DFT results

cubic KZnF3, -0.75% [001] uniaxial strain
functional: r2SCAN meta-GGA
ρ_calc: 4.050 g/cm3
mean nearest-neighbor separation: 2.187 Å
minimum first-shell distance around Zn: 2.010 Å
maximum distance from Zn to its first-shell neighbors: 2.029 Å
average strain perpendicular to the loading direction: 0.214 %
expt.: unstrained KZnF3 (perovskite, Pm-3m): density 4.02 g/cm³

HgMg2SeTe2 in Imm2
functional: DFT (PBEsol)
ρ_calc: 5.125 g/cm3
mean nearest-neighbor separation: 2.703 Å
a: 4.489 Å
cell parameter along the b axis: 4.500 Å
c: 18.71 Å
mean distance between the magnesium site and the 4 closest atoms: 2.732 Å

anti-NiAs-type NbN
functional: r2SCAN meta-GGA
ρ_calc: 8.217 g/cm3
mean nearest-neighbor separation: 2.232 Å
a: 2.922 Å
c: 5.842 Å
minimum pair distance r_min around Nb sites: 2.232 Å
expt.: a = 2.968, c = 5.535 Å (δ', anti-NiAs type, nominal formula, NbNx); NbN (hexagonal): density 8.4 g/cm³

SnSi2Se6 in C2
functional: DFT (PBE)
ρ_calc: 4.144 g/cm3
mean nearest-neighbor separation: 2.341 Å
a: 11.66 Å
cell parameter along the b axis: 6.031 Å
c: 7.402 Å
angle between the a and c axes of the conventional cell: 92.75 °

CdMnS2 in R-3m
functional: DFT (PBE)
ρ_calc: 5.040 g/cm3
mean nearest-neighbor separation: 2.639 Å
a: 3.769 Å
c: 18.60 Å
mean distance between the sulfur site and the 6 closest atoms: 2.673 Å

SnSi5 in Imm2
functional: DFT (PBEsol)
ρ_calc: 3.249 g/cm3
mean nearest-neighbor separation: 2.384 Å
a: 3.961 Å
cell parameter along the b axis: 11.89 Å
c: 5.626 Å
mean distance between the tin site and the 4 closest atoms: 2.570 Å

NbWSi4 in Amm2
functional: DFT (PBE)
ρ_calc: 7.446 g/cm3
mean nearest-neighbor separation: 2.628 Å
a: 4.133 Å
cell parameter along the b axis: 3.291 Å
c: 12.76 Å
mean distance between the niobium site and the 10 closest atoms: 2.704 Å

simple cubic Sb
functional: DFT (PBEsol)
ρ_calc: 7.022 g/cm3
mean nearest-neighbor separation: 3.065 Å
a: 3.065 Å
mean distance between the antimony site and the 6 closest atoms: 3.065 Å
expt.: a = 3.16 Å (diffraction); Sb (hexagonal, R-3m): density 6.684 g/cm³ (298 K)